First-principles data

A two-dimensional crystal of molybdenum rhenium sulfide (MoReS4) was studied in r²SCAN, where its electron work function equals 4.60 eV.
K3Li3PAs (space group R3m) (+1.6% biaxial strain in the (0001) plane, other dimensions held) was studied in HSE06@PBE, where its calculated direct gap Eg,dir equals 1.835 eV.
Within rigid-ion Morse (force field), MgZnO2 (space group R-3m) (-3% uniaxial strain along [0001], other dimensions held) is found to have a strain-induced change in total energy of 8.893 meV atom⁻¹ and a σ_uniaxial (tensile > 0) of -10.38 GPa.
MnP-type NiSi ((001)-plane biaxial strain: -1.5%, cell clamped out of plane) was studied in SevenNet-l3i5 (machine-learned potential), where its strain-induced change in total energy equals 7.739 meV atom⁻¹ and its mean in-plane normal stress in the tension-positive convention equals -7.105 GPa.
Within LAK, ordered Sr0.5Ca1.5ZnN2 (space group Amm2, no. 38) (+0.75% isotropic strain within the (001) plane) is found to have a calculated E_gap of 1.19 eV.
ordered Cd0.5Zn0.5O (space group P4/mmm, no. 123) was studied in PET-OMat-S (machine-learned potential), where its cell volume per atom equals 12.2 Å³ per atom.
Within PBE0, indium telluride (InTe) (space group P-6m2, no. 187) (+0.75% isotropic strain within the (0001) plane) is found to have a calculated E_gap of 1.30 eV. As measured, unstrained InTe (tetragonal TlSe-type, I4/mcm) has a band gap of 0.4 eV (77 K, scanning tunnelling spectroscopy).
ordered HgS0.5Se0.5 (space group P-4m2, no. 115) was studied in r²SCAN, where its ρ equals 7.624 g/cm^3, its ⟨dNN⟩ equals 2.606 Å, its a-axis lattice constant equals 4.287 Å, its unit cell dimension c equals 6.069 Å and its avg. NN distance at the Hg site (4 neighbors) equals 2.627 Å.
ZrSi2C3 (space group P63mc) was studied in GGA-PBEsol, where its hole effective mass mh* harmonically averaged over directions equals 0.297 m0.
Within GGA-PBE, MnFeB8 (space group P2/m) (-3% uniaxial strain along [001]) is found to have a largest Fe–ligand distance in the first coordination shell of 2.259 Å and an avg. transverse strain εT of 0.545 %.
rutile (TiO2) ((001)-plane biaxial strain: +2.25%, cell clamped out of plane) was studied in GFN1-xTB (tight binding) (remark: without LO-TO splitting), where its maximum zone-center phonon frequency (no LO-TO splitting) equals 617 1/cm. Experiment gives unstrained TiO2 (rutile, P42/mnm) a highest zone-centre phonon of 826 cm⁻¹ (B2g, highest Raman-active mode).
V6AlSb (space group Pm-3) (-3% biaxial strain in the (111) plane) was studied in GGA-PBE, where its cell volume per atom equals 14.2 Å³ per atom.
Within SevenNet-0 (machine-learned potential), hafnium cobalt nickel silicide (HfCoNiSi2) (space group I-4m2, no. 119) is found to have a cell volume per atom of 13.5 Å³ per atom.
LaYAl2O6 (space group I-42m) (at 4.5 GPa) was studied in GGA-PBEsol, where its cell volume per atom equals 10.2 Å³ per atom.
HgZn5S4Se2 (space group Cm, no. 8) ((001)-plane biaxial strain: +1.5%, cell clamped out of plane) was studied in PBE+D3, where its electron effective mass equals 0.13 m0.
Within r²SCAN, intermetallic KPb2 (space group Fd-3m, no. 227) (remark: doubtful) is found to have a cell volume per atom of 35.7 Å³ per atom. Measurements on KPb2 (P63/mmc) find a volume of 34.44 Å³/atom (diffraction).
cubic perovskite YAlO3 (space group Pm-3m) was studied in GGA-PBE, where its ρ equals 5.317 g/cm^3, its ⟨dNN⟩ equals 2.010 Å, its a-axis lattice constant equals 3.713 Å and its avg. NN distance at the Y site (12 neighbors) equals 2.625 Å. As measured, YAlO3 (orthorhombic perovskite, Pnma) has a density of 5.35 g/cm³.
ordered Ge0.25Sn0.75O2 (space group Cmmm, no. 65) was studied in MACE-MPA-0 (machine-learned potential), where its cell volume per atom equals 11.8 Å³ per atom.
lithium silver chloride (LiAg3Cl4) (space group C2/m, no. 12) was studied in GGA-PBE, where its a-axis lattice constant equals 12.96 Å, its cell parameter along the b axis equals 3.872 Å, its unit cell dimension c equals 6.798 Å, its ρ equals 4.671 g/cm^3, its ⟨dNN⟩ equals 2.702 Å and its cell angle beta (conventional cell) equals 100.1 degrees.
Fe5B2P (space group I4/mcm) was studied in GGA-PBEsol, where its cell volume per atom equals 9.3 Å³ per atom. Experiment gives Fe5B2P (I4/mcm) a volume of 9.70 Å³/atom (diffraction).
Within PBE0@PBE, rubidium platinum palladium fluoride (Rb4PtPdF12) (space group R-3m, no. 166) is found to have a calculated E_gap of 4.56 eV.
manganese rhenium sulfide (MnReS4) (space group P2/m, no. 10) was studied in PET-OMat-S (machine-learned potential), where its shear modulus (VRH average) equals 101.5 GPa and its VRH-averaged elastic modulus E equals 224.9 GPa.
Within LDA, copper sulfide (CuS) (space group P42/mmc, no. 131) (+1% strain applied along the [110] axis) is found to have an average DOS within approximately ±0.2 eV of the Fermi level of 0.389 states/eV per atom, an average Fermi velocity of 6.302 10⁵ m/s, a strain-induced change in total energy of -0.163 meV atom⁻¹ and a σ_uniaxial (tensile > 0) of -0.293 GPa.
Within GGA-PBEsol, CrGaF5 (space group Immm) is found to have a cell volume per atom of 13.1 Å³ per atom.
Si2Al3 (space group Immm, no. 71) was studied in GGA-PBEsol, where its average DOS within approximately ±0.2 eV of the Fermi level equals 0.417 states/eV per atom.
scandium bismuth oxide (ScBi3O6) (space group R3, no. 146) was studied in GGA-PBE (remark: doubtful), where its hole effective mass mh* harmonically averaged over directions equals 1.488 m0.
potassium sodium chloride (K2NaCl3) (space group P-3m1, no. 164) (+1.5% isotropic strain within the (0001) plane) was studied in GW (G0W0@LDA), where its calculated E_gap equals 7.95 eV.
Within GGA-PBEsol, intermetallic CoNiCu2 (space group Pmm2, no. 25) (+0.5% strain applied along the [001] axis) is found to have a total magnetic moment per atom of 0.50 Bohr magnetons per atom.
LuScSi2O7 (space group C2, no. 5) was studied in GGA-PBEsol, where its bulk modulus B equals 157 GPa.
BVO4 (space group I-4, no. 82) (under 2 GPa) was studied in r²SCAN (remark: doubtful), where its electron effective mass equals 3.90 m0.
Within LDA, thallium indium nitride (TlInN2) (space group Cm, no. 8) is found to have an enthalpy of formation of 0.23 eV per atom.
ScYN2 (space group R-3m) was studied in HSE, where its calculated E_gap equals 0.95 eV.